| Formula | Symmetry | Theory | Remark | Result | lab value |
|---|---|---|---|---|---|
| GaMn5Ni2Zn2 | C2/m | r2SCAN | - | largest site-resolved magnetic moment 3.77 Bohr magnetons; saturation magnetic polarisation J_s 1.76 T; modulus of the electron spin polarization P(E_F) 6 %; E(lowest non-FM order) − E(FM) 53 meV per magnetic atom | - |
| NiPdPt2O6 | Cmmm | r2SCAN | - | largest site-resolved magnetic moment 1.67 Bohr magnetons; saturation magnetic polarisation J_s 0.00 T; E(lowest non-FM order) − E(FM) -8 meV per magnetic atom | - |
| CdMnO3 | R-3 | PBE | - | largest site-resolved magnetic moment 2.39 Bohr magnetons; saturation magnetic polarisation J_s 0.00 T; E(lowest non-FM order) − E(FM) -22 meV per magnetic atom | - |
| CoF4Rb | Aem2 | r2SCAN+U | - | largest site-resolved magnetic moment 3.08 Bohr magnetons; saturation magnetic polarisation J_s 0.00 T; E(lowest non-FM order) − E(FM) -111.1 meV per magnetic atom | - |
| MnMoO7W | R3 | r2SCAN+U | - | largest site-resolved magnetic moment 4.20 Bohr magnetons; saturation magnetic polarisation J_s 0.00 T; E(lowest non-FM order) − E(FM) -2 meV per magnetic atom | - |
| B6CrReSc | Pmma | PBE | - | largest site-resolved magnetic moment 1.58 Bohr magnetons; saturation magnetic polarisation J_s 0.23 T; modulus of the electron spin polarization P(E_F) 22 %; E(lowest non-FM order) − E(FM) 7 meV per magnetic atom | - |
| PtSiV | Pnma | r2SCAN | - | largest site-resolved magnetic moment 1.94 Bohr magnetons; saturation magnetic polarisation J_s 0.00 T; E(lowest non-FM order) − E(FM) -196 meV per magnetic atom | - |
| CuPYb | I4_1md | r2SCAN | - | largest site-resolved magnetic moment 0.25 Bohr magnetons; saturation magnetic polarisation J_s 0.06 T; modulus of the electron spin polarization P(E_F) 78 %; E(lowest non-FM order) − E(FM) 1 meV per magnetic atom | - |
| YbPd2 | Fd-3m | r2SCAN | - | largest site-resolved magnetic moment 0.24 Bohr magnetons; saturation magnetic polarisation J_s 0.00 T; modulus of the electron spin polarization P(E_F) 0.0 %; E(lowest non-FM order) − E(FM) -1 meV per magnetic atom | - |
| MoCl3 | Pm-3m | r2SCAN+U+rVV10 | - | largest site-resolved magnetic moment 2.11 Bohr magnetons; saturation magnetic polarisation J_s 0.00 T; E(lowest non-FM order) − E(FM) -128 meV per magnetic atom | - |
| NaFe2F6 | C2 | r2SCAN+U | - | largest site-resolved magnetic moment 4.07 Bohr magnetons; saturation magnetic polarisation J_s 0.11 T; E(lowest non-FM order) − E(FM) -53 meV per magnetic atom | - |
| Co2NaSe2 | P-3m1 | r2SCAN | - | largest site-resolved magnetic moment 1.96 Bohr magnetons; saturation magnetic polarisation J_s 0.00 T; modulus of the electron spin polarization P(E_F) 0.0 % | - |
| LaSiZr | P4/nmm | r2SCAN | - | largest site-resolved magnetic moment 0.20 Bohr magnetons; saturation magnetic polarisation J_s 0.05 T; modulus of the electron spin polarization P(E_F) 10 % | - |
| S4Ti3V | P-3m1 | r2SCAN+D4 | - | largest site-resolved magnetic moment 2.01 Bohr magnetons; saturation magnetic polarisation J_s 0.00 T; modulus of the electron spin polarization P(E_F) 0.0 %; E(lowest non-FM order) − E(FM) -85 meV per magnetic atom | - |
| Ni3O2(PO4) | P-3m1 | PBE | - | largest site-resolved magnetic moment 1.53 Bohr magnetons; saturation magnetic polarisation J_s 0.01 T; modulus of the electron spin polarization P(E_F) 4 %; E(lowest non-FM order) − E(FM) -152 meV per magnetic atom | - |
| Li9N6Zr2 | C2 | r2SCAN | - | largest site-resolved magnetic moment 0.25 Bohr magnetons; saturation magnetic polarisation J_s 0.06 T; modulus of the electron spin polarization P(E_F) 94 %; E(lowest non-FM order) − E(FM) 6 meV per magnetic atom | - |
| iron(III) vanadate (FeVO4) | C2 | r2SCAN+U | - | largest site-resolved magnetic moment 3.99 Bohr magnetons; saturation magnetic polarisation J_s 0.00 T; E(lowest non-FM order) − E(FM) -9 meV per magnetic atom | FeVO4 (P-1): ordered moment = 4.51 μB (for Fe, the largest of three sites, along the ellipse's major axis, at 2 K, by neutron diffraction) |
| Al3CePd2 | P6/mmm | r2SCAN | - | largest site-resolved magnetic moment 0.86 Bohr magnetons; saturation magnetic polarisation J_s 0.00 T; modulus of the electron spin polarization P(E_F) 0.0 %; E(lowest non-FM order) − E(FM) -5.8 meV per magnetic atom | ordered moment = 0.47 μB (polycrystal, for Ce, neutron powder diffraction) |
| CrO6Sr2V | P6_3mc | r2SCAN+U | - | largest site-resolved magnetic moment 2.22 Bohr magnetons; saturation magnetic polarisation J_s 0.00 T; E(lowest non-FM order) − E(FM) -21 meV per magnetic atom | - |
| Br4Cu3H12N4 | I4/m | r2SCAN | the magnetic order is undecided | largest site-resolved magnetic moment 0.63 Bohr magnetons; saturation magnetic polarisation J_s 0.00 T; E(lowest non-FM order) − E(FM) 0.0 meV per magnetic atom | - |
| Ba2CoMoO6 | Fm-3m | PBE | - | largest site-resolved magnetic moment 2.52 Bohr magnetons; saturation magnetic polarisation J_s 0.00 T; modulus of the electron spin polarization P(E_F) 0.0 %; E(lowest non-FM order) − E(FM) -12 meV per magnetic atom | ordered moment = 2 μB (for Co, 4 K, neutron diffraction) |
| Ni3O6Sr | R-3c | r2SCAN+U | - | largest site-resolved magnetic moment 1.67 Bohr magnetons; saturation magnetic polarisation J_s 0.00 T; E(lowest non-FM order) − E(FM) -4 meV per magnetic atom | - |
| FeK4Ni3O8 | P2 | r2SCAN+U | the magnetic order is undecided | largest site-resolved magnetic moment 3.61 Bohr magnetons; saturation magnetic polarisation J_s 0.10 T; E(lowest non-FM order) − E(FM) -90 meV per magnetic atom | - |
| B8Mn7 | Cm | PBE | - | largest site-resolved magnetic moment 1.61 Bohr magnetons; saturation magnetic polarisation J_s 0.81 T; modulus of the electron spin polarization P(E_F) 38 %; E(lowest non-FM order) − E(FM) 79 meV per magnetic atom | - |